Computed values

With DFT (r2SCAN), we obtain for iron(II) molybdate (F-43m) a maximum local moment m$_{max}$ of 3.36 μB, a μ$_{0M}$ of 0.31 T and a lowest energy among non-FM spin configurations, referenced to FM of 27 meV per magnetic atom. With r²SCAN+U, we obtain for FeCoLiO$_3$ (C2/m, #12) a maximum local moment m$_{max}$ of 3.85 μB, a μ$_{0M}$ of 0.00 T and a lowest energy among non-FM spin configurations, referenced to FM of -111.3 meV per magnetic atom. With r²SCAN+U, we obtain for VOsSr$_2$O$_6$ (C2/m, #12) a maximum local moment m$_{max}$ of 1.24 μB and a μ$_{0M}$ of 0.10 T. Calculations on BaLaFeO4 (I4mm) with r²SCAN+U yield a maximum local moment m$_{max}$ of 3.88 μB, a μ$_{0M}$ of 0.00 T and a lowest energy among non-FM spin configurations, referenced to FM of -209 meV per magnetic atom. With r²SCAN+U+rVV10, we obtain for WCoI$_5$ (C2/m, #12) a maximum local moment m$_{max}$ of 2.59 μB and a μ$_{0M}$ of 0.00 T. With DFT (r2SCAN), we obtain for NiNaH$_3$ (Pm-3m, #221) a maximum local moment m$_{max}$ of 0.84 μB, a μ$_{0M}$ of 0.00 T and a lowest energy among non-FM spin configurations, referenced to FM of -53 meV per magnetic atom. With r²SCAN+U+rVV10, we obtain for CrNiBr$_4$ (Pc, #7) (remark: the magnetic order is undecided) a maximum local moment m$_{max}$ of 3.57 μB, a μ$_{0M}$ of 0.16 T and a lowest energy among non-FM spin configurations, referenced to FM of -15 meV per magnetic atom. With DFT (r2SCAN), we obtain for MoCrNa$_2$S$_4$ (P2/c, #13) a maximum local moment m$_{max}$ of 2.75 μB, a μ$_{0M}$ of 0.00 T and a lowest energy among non-FM spin configurations, referenced to FM of -176 meV per magnetic atom. Calculations on RuMnSr$_2$O$_6$ (P4/mcc, #124) with DFT (r2SCAN) yield a maximum local moment m$_{max}$ of 2.81 μB, a μ$_{0M}$ of 0.10 T, a spin polarization ratio at the Fermi energy (absolute value) of 100 % and a lowest energy among non-FM spin configurations, referenced to FM of -42 meV per magnetic atom. With r²SCAN+U, we obtain for tetragonal Cr$_2$CuO$_4$ (I4$_1$/amd, #141) a maximum local moment m$_{max}$ of 2.40 μB and a μ$_{0M}$ of 0.82 T. Experiment gives Cr2CuO4 (I41/amd) an ordered moment of 2.61 μB (for Cr, the total of its ferrimagnetic and antiferromagnetic components, at 2 K, by neutron diffraction, on a powder) and a saturation moment per atom of 0.071 μB (tetragonally distorted normal spinel, approximate value). Calculations on FeCsF$_4$ (Cmcm, #63) with DFT-PBE yield a maximum local moment m$_{max}$ of 3.71 μB, a μ$_{0M}$ of 0.00 T and a lowest energy among non-FM spin configurations, referenced to FM of -89 meV per magnetic atom. Calculations on EuCu2F8 (I422) with r²SCAN+rVV10 yield a maximum local moment m$_{max}$ of 5.95 μB, a μ$_{0M}$ of 0.56 T, a spin polarization ratio at the Fermi energy (absolute value) of 100 % and a lowest energy among non-FM spin configurations, referenced to FM of 10 meV per magnetic atom. Calculations on CrSO$_4$F (C2/c, #15) with DFT-PBE yield a maximum local moment m$_{max}$ of 2.33 μB, a μ$_{0M}$ of 0.00 T and a lowest energy among non-FM spin configurations, referenced to FM of -3.7 meV per magnetic atom. Calculations on V$_2$FeSe$_4$ (Cmmm, #65) with DFT (r2SCAN) yield a maximum local moment m$_{max}$ of 3.48 μB, a μ$_{0M}$ of 0.00 T and a spin polarization ratio at the Fermi energy (absolute value) of 0.0 %. Calculations on TcCuLa$_2$O$_6$ (P2$_1$/c, #14) with r²SCAN+rVV10 yield a maximum local moment m$_{max}$ of 1.57 μB, a μ$_{0M}$ of 0.00 T and a lowest energy among non-FM spin configurations, referenced to FM of -121 meV per magnetic atom. Calculations on FeSr$_2$O$_4$ (P4/nmm, #129) with r²SCAN+U+rVV10 (remark: the magnetic order is undecided) yield a maximum local moment m$_{max}$ of 3.70 μB, a μ$_{0M}$ of 0.00 T, a spin polarization ratio at the Fermi energy (absolute value) of 0.0 % and a lowest energy among non-FM spin configurations, referenced to FM of -1.7 meV per magnetic atom. In the lab, FeSr2O4 (I4/mmm) shows an ordered moment of 3.5 μB (for Fe, the largest in a cycloid that falls to 1.9 μB, at 1.8 K, by neutron diffraction, on a powder). With r²SCAN+U, we obtain for CoHfF6 (R-3m) a maximum local moment m$_{max}$ of 2.66 μB, a μ$_{0M}$ of 0.00 T and a lowest energy among non-FM spin configurations, referenced to FM of -1 meV per magnetic atom. Calculations on ThCr$_6$O$_8$ (Cmmm, #65) with hybrid DFT (HSE06) yield a maximum local moment m$_{max}$ of 2.89 μB and a μ$_{0M}$ of 0.00 T. With DFT (r2SCAN), we obtain for Mn$_2$GeAs$_3$ (Cc, #9) a maximum local moment m$_{max}$ of 4.09 μB, a μ$_{0M}$ of 0.74 T, a spin polarization ratio at the Fermi energy (absolute value) of 100 % and a lowest energy among non-FM spin configurations, referenced to FM of 5 meV per magnetic atom. With r²SCAN+U, we obtain for Mn$_2$Pb$_7$O$_{11}$ (R3, #146) a maximum local moment m$_{max}$ of 2.63 μB, a μ$_{0M}$ of 0.00 T and a lowest energy among non-FM spin configurations, referenced to FM of -35 meV per magnetic atom. With DFT (r2SCAN), we obtain for MnO2 (P42/m) a maximum local moment m$_{max}$ of 2.57 μB, a μ$_{0M}$ of 0.00 T and a lowest energy among non-FM spin configurations, referenced to FM of -28 meV per magnetic atom. Measurements on MnO2 (rutile, P42/mnm) find an ordered moment of 2.34 μB (for Mn, neutron scattering). Calculations on Cr$_3$Li$_5$O$_8$ (F222, #22) with r²SCAN+U yield a maximum local moment m$_{max}$ of 2.11 μB, a μ$_{0M}$ of 0.61 T, a spin polarization ratio at the Fermi energy (absolute value) of 100 % and a lowest energy among non-FM spin configurations, referenced to FM of 25 meV per magnetic atom. With DFT (r2SCAN), we obtain for BaLaTiMoO6 (C2/m) a maximum local moment m$_{max}$ of 1.36 μB, a μ$_{0M}$ of 0.00 T and a lowest energy among non-FM spin configurations, referenced to FM of -112.2 meV per magnetic atom. Calculations on PdRuMn$_2$ (Fm-3m, #225) with DFT (r2SCAN) yield a maximum local moment m$_{max}$ of 3.85 μB, a μ$_{0M}$ of 0.00 T, a spin polarization ratio at the Fermi energy (absolute value) of 0.0 % and a lowest energy among non-FM spin configurations, referenced to FM of -50.5 meV per magnetic atom. With DFT (r2SCAN), we obtain for KMn2CuSb2 (I41md) a maximum local moment m$_{max}$ of 4.22 μB, a μ$_{0M}$ of 0.00 T and a lowest energy among non-FM spin configurations, referenced to FM of -292 meV per magnetic atom. Calculations on CoFe$_2$Lu (R-3m, #166) with DFT (r2SCAN) yield a maximum local moment m$_{max}$ of 2.70 μB, a μ$_{0M}$ of 1.18 T, a spin polarization ratio at the Fermi energy (absolute value) of 29 % and a lowest energy among non-FM spin configurations, referenced to FM of 103 meV per magnetic atom. With r²SCAN+U, we obtain for tetragonal spinel Mn$_2$CoO$_4$ (remark: the magnetic order is undecided) a maximum local moment m$_{max}$ of 3.33 μB, a μ$_{0M}$ of 0.00 T and a lowest energy among non-FM spin configurations, referenced to FM of -57 meV per magnetic atom. Measurements on Mn2CoO4 (spinel) find a saturation moment per atom of 0.014 μB (4 K). Calculations on Mg3Cd3Mn2Te8 (P21/m) with r²SCAN+rVV10 yield a maximum local moment m$_{max}$ of 4.39 μB, a μ$_{0M}$ of 0.00 T and a lowest energy among non-FM spin configurations, referenced to FM of -5 meV per magnetic atom. Calculations on Cu$_7$O$_8$ (P-1, #2) with r²SCAN+rVV10 yield a maximum local moment m$_{max}$ of 0.55 μB, a μ$_{0M}$ of 0.08 T and a spin polarization ratio at the Fermi energy (absolute value) of 42 %. Calculations on Al$_5$Fe$_7$Y (Imm2, #44) with DFT (r2SCAN) yield a maximum local moment m$_{max}$ of 2.77 μB, a μ$_{0M}$ of 0.96 T, a spin polarization ratio at the Fermi energy (absolute value) of 7 % and a lowest energy among non-FM spin configurations, referenced to FM of 64 meV per magnetic atom. Calculations on Fe$_2$MnSiN$_4$ (P222$_1$, #17) with DFT (r2SCAN) yield a maximum local moment m$_{max}$ of 3.33 μB, a μ$_{0M}$ of 0.00 T and a spin polarization ratio at the Fermi energy (absolute value) of 0.0 %. Calculations on Fe$_2$CaNa$_2$O$_5$ (P-1, #2) with r²SCAN+U yield a maximum local moment m$_{max}$ of 3.99 μB, a μ$_{0M}$ of 0.00 T and a lowest energy among non-FM spin configurations, referenced to FM of -20 meV per magnetic atom.